DFT results

Within an estimate of Ce³⁺'s light (PBEsol ΔSCF and a learned potential's force constants), Na<sub>2</sub>Ba<sub>3</sub>Sr<sub>3</sub>Ca<sub>2</sub>B<sub>6</sub>N<sub>12</sub> in R-3m, #166 is found to have a predicted Stokes shift ΔS of the Ce³⁺ activator of 0.33 eV and an estimated bandwidth of each component of the Ce³⁺ emission doublet at 300 K of 244 meV.